Computed values

- As2Nb [C2/m], +1.5% (001) biaxial strain: optB86b-vdW cell volume per atom 18.6 Å^3/atom [lab value: unstrained As2Nb (C2/m): volume 18.01 Å³/atom (295 K, diffraction)]
- CGe4SiSn2 [Fmm2]: GFN1-xTB (tight binding) cell volume per atom 22.0 Å^3/atom